In$_4$BiSb$_3$ (space group P$\bar{4}$3m, #215) / SCAN / computed E$_g$ 0.00 eV
SrAuSi (space group P6$_3$/mmc, #194) / r²SCAN-L / DOS near E$_F$ (about ±0.2 eV) 0.721 states/eV per atom
TaWNb$_2$C$_4$ (space group Pmm2, #25) / r²SCAN / mean atomic volume 11.3 A^3/atom
rutile RuO$_2$ / LDA / DOS near E$_F$ (about ±0.2 eV) 0.585 states/eV per atom
pyrophyllite dehydroxylate (Al$_2$Si$_4$O$_{11}$) / MACE-MPA-0+D3(BJ) (machine-learned potential) / formation enthalpy -3.03 eV/atom
Ti$_2$Sn (space group P6$_3$/mmc, #194), (0001) biaxial strain, ε = +1.5% / PET-OMat-S (machine-learned potential) (remark: without LO-TO splitting) / highest Γ-point phonon frequency 276 1/cm
InAl$_3$BSb$_5$ (space group R3m, #160) / optB88-vdW (remark: doubtful: it includes the strain energy of another functional's geometry) / formation enthalpy 0.05 eV/atom
Sc$_2$Mn$_3$Ir (space group R$\bar{3}$m, #166) / AM05 (remark: doubtful) / net magnetic moment μ 0.16 Bohr magnetons per atom
Sc$_2$Au$_4$ZnGa (space group P4/mmm, #123) / r²SCAN / mass density 12.00 g/cm3 / ⟨d$_{NN}$⟩ 2.828 angstrom / length of lattice vector a 4.590 angstrom / lattice parameter c 6.656 angstrom / avg. NN distance at the Au site (8 neighbors) 2.835 angstrom
CuMoO$_4$-III, (010) biaxial strain, ε = -4.5% / HSE12 (remark: not the ground state) / computed E$_g$ 3.58 eV
Mn$_3$Si (space group P6$_3$/mmc, #194) / HSE06 (remark: not the ground state) / computed E$_g$ 0.00 eV; vs measured: Mn3Si (Fm-3m): band gap = 0 eV (a metal, no gap)
AlB$_3$AsSb$_3$ (space group Pmm2, #25) / HSE06 / formation enthalpy 0.19 eV/atom
Mg3Au2Cu (space group Cmmm) / HSE06 / computed E$_g$ 0.00 eV
Al5N3O3 (space group Pmm2) / HSE06 / computed E$_g$ 5.04 eV
Li$_6$Cl$_2$IBr$_3$ (space group P1, #1) / r²SCAN / mass density 2.697 g/cm3 / ⟨d$_{NN}$⟩ 2.445 angstrom / length of lattice vector a 7.094 angstrom / unit cell dimension b 7.100 angstrom / lattice parameter c 7.137 angstrom / average distance between I and its 4 nearest neighbours 2.733 angstrom
TaVSi$_2$Sb$_2$ (space group P4mm, #99) / PET-OMat-S (machine-learned potential) / lowest ω$_{opt}$(Γ) (< 0 if imaginary) 115.0 1/cm
L12 TaRh3 (space group Pm-3m), -2.4% uniaxial strain along [110] / PBEsol (remark: without LO-TO splitting) / highest Γ-point phonon frequency 255 1/cm
Ba$_3$As$_2$P (space group P$\bar{6}$2m, #189) / PBEsol / formation enthalpy -1.07 eV/atom
PdWP$_2$ (space group P6$_3$/mmc, #194) / LDA / DOS near E$_F$ (about ±0.2 eV) 0.242 states/eV per atom
n = 3 Ruddlesden–Popper Sr$_4$Ti$_3$O$_{10}$ / TM / mean atomic volume 12.8 A^3/atom
TiNiB (space group Cmcm, #63) / PBEsol / bulk modulus B 223 GPa
Ta$_3$W$_2$Cu (space group P4/mmm, #123) / HSE06 / formation enthalpy 0.02 eV/atom
CaBiS$_2$Br (space group C2/m, #12), (010) biaxial strain, ε = +3% / WC / strain energy per atom 9.249 meV atom⁻¹ / direction-averaged in-plane stress σ$_{ip}$ (positive for tension) 1.724 GPa
IrCu$_2$ (space group P$\bar{6}$2m, #189) / LDA / DOS near E$_F$ (about ±0.2 eV) 0.636 states/eV per atom
LiTeF$_6$ (space group Fm$\bar{3}$m, #225) / PBEsol / lowest ω$_{opt}$(Γ) (< 0 if imaginary) -29.37 1/cm
BaZn2Ge2 (space group Fmmm) / r²SCAN / DOS near E$_F$ (about ±0.2 eV) 0.185 states/eV per atom / directionally averaged resistivity–mean free path product 37.34 10⁻¹⁶ Ω m²
Rb2YbCl4 (space group I4/mmm) / r²SCAN / CBM effective mass 0.43 m0
ScGa$_3$O$_6$ (space group P$\bar{6}$m2, #187) / PBEsol / mean atomic volume 10.9 A^3/atom
K$_2$MgZnAs$_2$ (space group P$\bar{4}$m2, #115) / PBEsol (remark: without LO-TO splitting) / highest Γ-point phonon frequency 290 1/cm
TiAgB (space group Cmcm, #63), (100) biaxial strain, ε = +2.4% / r²SCAN / lowest ω$_{opt}$(Γ) (< 0 if imaginary) 135.8 1/cm
InGa$_3$P$_3$Sb (space group P3m1, #156) / r²SCAN / formation enthalpy -0.34 eV/atom
SrYPb$_4$ (space group I$\bar{4}$m2, #119) / WC / mean atomic volume 32.3 A^3/atom